Calculated properties

Calculations on RaAs$_{2}$O$_{6}$ (space group P$\bar{3}$1m, No. 162) with DFT-HSE06 yield a volume of 14 Å³/atom. Calculations on ordered Hf$_{0.5}$Zr$_{0.5}$PtPd$_{2}$ (space group P4/mmm, No. 123) (+1.6% (110) biaxial strain) with DFT-r2SCAN yield a volume of 16 Å³/atom. With DFT-r2SCAN, we obtain for La$_{2}$YScO$_{6}$ (space group P$\bar{6}$m2, No. 187) (-2% strain applied along the [0001] axis) a volume of 19 Å³/atom. Calculations on V$_{2}$Mn$_{3}$CoSn$_{2}$ (space group R3m, No. 160) with HSE12s yield a volume of 13 Å³/atom. With PET-OMAD-S+D3(BJ) (machine-learned potential), we obtain for InSbSeTe$_{2}$ (space group R3m, No. 160) (pressure: 4 GPa) a volume of 25 Å³/atom. With DFT-PBEsol, we obtain for Pd$_{2}$Cd (space group C2/m, No. 12) a volume of 16 Å³/atom. Calculations on BaGd$_{2}$Se$_{3}$ (space group C2/m, No. 12) (+0.8% (100) biaxial strain) with DFT-r2SCAN yield a volume of 28 Å³/atom. Calculations on SrCu2SiS4 (space group P-42c) (at 1.5 GPa) with PET-OMat-S (machine-learned potential) yield a volume of 21 Å³/atom. With rVV10, we obtain for C$_{26}$H$_{8}$F$_{4}$N$_{4}$S$_{2}$ (space group P2$_{1}$/c, No. 14) (pressure: 0.5 GPa) a volume of 11 Å³/atom. Measurements on C26H8F4N4S2 (P21/c) at ambient pressure find a volume of 12.05 Å³/atom (298 K, diffraction). Calculations on Pt$_{6}$GaSn (space group Fm$\bar{3}$m, No. 225) (pressure: 9 GPa) with OFR2 yield a volume of 15 Å³/atom. With DFT (LDA), we obtain for layered hexagonal MgMoN$_{2}$ (+1% strain applied along the [11$\bar{2}$0] axis) a volume of 9 Å³/atom. As measured, unstrained MgMoN2 (P63/mmc) has a volume of 9.68 Å³/atom (298 K, diffraction). Calculations on SnGeO$_{3}$ (space group Cmcm, No. 63) with DFT-r2SCAN yield a volume of 13 Å³/atom. With DFT-r2SCAN, we obtain for In3Al2Sb3As2 (space group Cm) (at 0.5 GPa) a volume of 30 Å³/atom. Calculations on ordered Ba$_{0.5}$Ca$_{0.5}$Ta$_{0.5}$Nb$_{0.5}$O$_{3}$ (space group F$\bar{4}$3m, No. 216) (+3% strain applied along the [001] axis) with optB88-vdW yield a volume of 14 Å³/atom. With HSEsol, we obtain for YLu5Ru4Ni2 (space group I4/mmm) a volume of 18 Å³/atom. Calculations on In4AlN3P2 (space group Cm) with PET-OMAD-S (machine-learned potential) yield a volume of 18 Å³/atom. With DFT-r2SCAN, we obtain for KNi$_{2}$Se$_{2}$ (space group I4/mmm, No. 139) a volume of 20 Å³/atom. In the lab, KNi2Se2 (I4/mmm) shows a volume of 20.49 Å³/atom (diffraction). With DFT-PBEsol, we obtain for IrCoNi$_{2}$Al$_{4}$ (space group Pmm2, No. 25) a volume of 12 Å³/atom. With DFT-r2SCAN, we obtain for ordered BaPd$_{2}$As$_{1.5}$Sb$_{0.5}$ (space group P$\bar{4}$m2, No. 115) a volume of 22 Å³/atom. Calculations on NiAg8In5 (space group Amm2) (-1.5% biaxial strain in the (001) plane) with PET-OMAD-S (machine-learned potential) yield a volume of 18 Å³/atom. With DFT-PBEsol, we obtain for MnPt7 (space group I4/mmm) (+0.5% uniaxial strain along [110]) a volume of 15 Å³/atom. With DFT-PBEsol, we obtain for Cu$_{2}$HgSiO$_{4}$ (space group Pmn2$_{1}$, No. 31) (-2.25% strain applied along the [010] axis) a volume of 12 Å³/atom. With DFT-r2SCAN, we obtain for ordered In$_{0.75}$Al$_{0.25}$P$_{0.75}$As$_{0.25}$ (space group Pm, No. 6) a volume of 25 Å³/atom. Calculations on HfZr2S3Te3 (space group Cm) with r²SCAN+D3(BJ) yield a volume of 27 Å³/atom. With DFT-r2SCAN, we obtain for MnFe3B4 (space group C2/m) a volume of 8 Å³/atom. With SevenNet-0 (machine-learned potential), we obtain for FeNiB2 (space group Amm2) a volume of 8 Å³/atom. Calculations on Hg$_{3}$GeO$_{4}$ (space group P1, No. 1) with DFT-r2SCAN yield a volume of 18 Å³/atom. Calculations on Sr$_{2}$AgGa (space group R3m, No. 160) with DFT-PBEsol yield a volume of 34 Å³/atom. With PET-OMAD-S (machine-learned potential), we obtain for Hf$_{2}$TaCo$_{9}$ (space group R$\bar{3}$m, No. 166) a volume of 12 Å³/atom. With DFT-r2SCAN, we obtain for Pt$_{3}$AgAu (space group P1, No. 1) a volume of 16 Å³/atom. Calculations on YHfIr$_{2}$ (space group P4/mmm, No. 123) with DFT-PBEsol yield a volume of 18 Å³/atom. Calculations on Zr4Te5S (space group C2/m) with PET-OMAD-S (machine-learned potential) yield a volume of 25 Å³/atom.